DFT results

Formula & Space group & System & Functional & Result & observed \\
\hline
YHOSe & P2$_{1}$/m & (001)-plane biaxial strain: -4.5%, cell clamped out of plane & HSE & average distance from each atom to its closest neighbor 1.723 Å; shortest Se nearest-neighbour distance 2.657 Å; longest center-to-vertex distance in the Se coordination polyhedron 2.884 Å & - \\
KSnH & P21/m & - & HSE & computed minimum direct energy gap 0.886 eV & - \\
AgHf2Ti & P4/mmm & - & HISS & lowest optical-branch frequency at the BZ center (negative for an imaginary mode) 93.58 1/cm & - \\
Al$_{3}$B$_{2}$As$_{4}$Sb & R3m & - & PET-MAD-S 1.6 (machine-learned potential) & lowest optical-branch frequency at the BZ center (negative for an imaginary mode) 44.56 1/cm & - \\
Zr$_{2}$Sn$_{2}$PtS$_{10}$ (zirconium tin platinum sulfide) & P$\bar{3}$m1 & - & DD-r2SCANH & computed E$_{gap}$ 1.54 eV & - \\
intermetallic LiNbRhIn & F$\bar{4}$3m & - & r²SCAN & E$_{f}$ -0.46 eV atom⁻¹ & - \\
LuTaO$_{4}$ (lutetium tantalum oxide) & I$\bar{4}$m2 & - & LDA & static dielectric constant ε$_{0}$ 53.7 & LuTaO4 (M'-type fergusonite, P2/a, P2/c): static permittivity = 16.2 (ceramic, 300 K, infrared reflectivity fit) \\
NbV3Fe4Sb4 & P-43m & - & GGA-PBEsol & Voigt–Reuss–Hill shear modulus 65.97 GPa; Young's modulus E in the Hill approximation 176.3 GPa; maximum zone-centre vibrational frequency of the computational cell 346.8 1/cm; formation energy referenced to the F$\bar{4}$3m phases of NbFeSb and VFeSb 11.39 meV/atom; Poisson's ratio (Voigt–Reuss–Hill average) 0.336; polycrystalline P-wave velocity 5.681 km/s & - \\
NaAgAl$_{2}$S$_{4}$ (sodium silver aluminum sulfide) & I$\bar{4}$ & - & HSE & lowest optical-branch frequency at the BZ center (negative for an imaginary mode) 61.14 1/cm & - \\
BaCO$_{3}$ & C2/m & - & SevenNet-0 (machine-learned potential) & E$_{f}$ -2.31 eV atom⁻¹ & BaCO3 (witherite, Pnma): formation enthalpy = -2.51 eV/atom (298 K) \\
BSi$_{2}$As & I$\bar{4}$2d & under biaxial strain of +0.75% in the (001) plane & GW (G₀W₀@HSE06) & computed E$_{gap}$ 0.76 eV & - \\
BaMg2Cu2 & Fmmm & - & HSE & computed E$_{gap}$ 0.00 eV & - \\
KLiSe (potassium lithium selenide) & P$\bar{6}$m2 & - & GGA-PBEsol & bulk modulus B 25 GPa & - \\
MgZn4S5 & I-4m2 & - & GGA-PBEsol & effective mass of electrons 0.18 m₀ & - \\
Ca$_{2}$Ga$_{2}$O$_{5}$ (calcium gallium oxide) & Ima2 & - & HSE & computed E$_{gap}$ 4.05 eV & - \\
Mg5HgO6 & P-6m2 & - & LDA+U & average volume per atom 12.0 A^3/atom & - \\